First-principles data

Task: estimate the r²SCAN+rVV10 result for PbSnSe2 in P21/c.
Answer: cell volume per atom 28.0 Å3/atom

Task: estimate the r²SCANh result for monoclinic Al3AuK2Te6 in C2/c.
Answer: cell volume per atom 33.9 Å3/atom

Task: estimate the DFT-r2SCAN result for hexagonal PdLi in P-6m2.
Answer: cell volume per atom 13.7 Å3/atom
As measured, it has a volume of 13.85 Å³/atom (diffraction).

Q: What does DFT-r2SCAN give for rhombohedral SnRhRu3Sc3 in R-3m?
A: The heat of formation is -0.73 eV atom⁻¹.